Computed values

Q: What does PBE+D3(BJ) give for InGaSSe (space group Cm)?
A: The theoretical largest spacing between adjacent energy levels near the Fermi level is 1.071 eV and the theoretical occupied-unoccupied gap is 1.071 eV.

Q: What does MACE-MPA-0 (machine-learned potential) give for a (010) slab of HfTiO<sub>4</sub> (hafnium titanate) (space group P2<sub>1</sub>/m) (7.7 Å thick film) (remark: doubtful)?
A: The surface energy σ is 0.52 J m-2.

Q: What does PET-OMat-S (machine-learned potential) give for AlYGe (space group Cmcm)?
A: The cell volume per atom is 20.5 Å3/atom.
Experiment gives it a volume of 20.31 Å³/atom (diffraction).

Task: estimate the DFT-PBE result for alpha-gallium sesquioxide(0001) (6.8 Å thick film).
Answer: surface energy σ 0.81 J m-2

Q: What does DFT-PBEsol give for a v<sub>Cd</sub><sup>0</sup> center (site 3 of 6) in Cd<sub>2</sub>SSe (space group P3m1) (36-atom supercell) (remark: doubtful: the moment doesn't fit the electron count, so bands are partly filled on this k-mesh)?
A: The total magnetic moment per cell is 0.645 Bohr magnetons and the maximum local spin moment is 0.089 Bohr magnetons.

Q: What does PET-MAD-S 1.6 (machine-learned potential) give for the (11-20) surface of InGaNAs (space group R3m) (5.4 Å film)?
A: The surface energy σ is 0.21 J m-2.

Task: estimate the BLYP result for GeSi3O8 (space group C2).
Answer: CBM effective mass 0.60 m₀

Task: estimate the DFT-PBEsol result for AlGa<sub>4</sub>As<sub>5</sub> (space group I-4).
Answer: compression modulus 71 GPa

Q: What does DFT (r2SCAN) give for AlGaSb<sub>2</sub> (space group Cm) (remark: doubtful: the cells may differ in a second way, such as a distortion that only some of them made, so their differences needn't come from the stated change)?
A: The N(E) within ~0.4 eV of E<sub>F</sub> is 0.346 states/eV per atom.

Q: What does r²SCAN+rVV10 give for a two-dimensional crystal of GeSb<sub>2</sub>S<sub>2</sub>Te<sub>2</sub> (space group R3m) (1-layer-thick film)?
A: The CBM effective mass is 0.16 m₀.

Task: estimate the DFT-PBE result for a v<sub>N</sub><sup>0</sup> center (site 3 of 8) in GeSi<sub>5</sub>N<sub>8</sub> (space group Pm) (28-atom supercell) (remark: doubtful).
Answer: total magnetic moment per cell 0.498 Bohr magnetons and maximum local spin moment 0.071 Bohr magnetons

Task: estimate the DFT-PBE result for a neutral missing Te atom in Mg3SSeTe (space group P3m1) (54-site supercell).
Answer: theoretical largest spacing between adjacent energy levels near the Fermi level 1.392 eV and theoretical occupied-unoccupied gap 1.392 eV